We ran DFT-r2SCAN on Ba2Pt4Si in R3m and found that its volume is 23.9 Å^3/atom. When Cl5Na2Pd in P-1 (treated as non-magnetic) is calculated with DFT-r2SCAN, the volume is 24.7 Å^3/atom. When F6LaTl in Pmn21 is calculated with DFT-r2SCAN, the volume is 13.5 Å^3/atom. When LuOCl in R-3m is calculated with optB86b-vdW, the volume is 18.3 Å^3/atom. We ran DFT-r2SCAN on As2FeNi in P21/m and found that its volume is 14.2 Å^3/atom. When S5SnTi2 in C2/m is calculated with r²SCAN+rVV10, the volume is 21.8 Å^3/atom. We ran r²SCAN+rVV10 on CrMn2S4Tl2 in Ibam and found that its volume is 22.6 Å^3/atom. When MgIn2S4 in Fd-3m is calculated with r²SCAN+rVV10, the volume is 22.3 Å^3/atom. As measured, it has a volume of 21.80 Å³/atom (diffraction). We ran DFT-r2SCAN on Ag2Re4O13 in I4/mmm and found that its volume is 12.2 Å^3/atom. We ran r²SCAN+rVV10 on BrCl2MgTl in P4/mbm and found that its volume is 25.4 Å^3/atom. We ran r²SCAN+U on Ac2MnO6Re in Fm-3m and found that its volume is 13.5 Å^3/atom. When Cs3SbS4 in I-43m is calculated with r²SCAN+rVV10, the volume is 36.2 Å^3/atom. As measured, Cs3SbS4 (Pnma) has a volume of 36.21 Å³/atom (298 K, diffraction).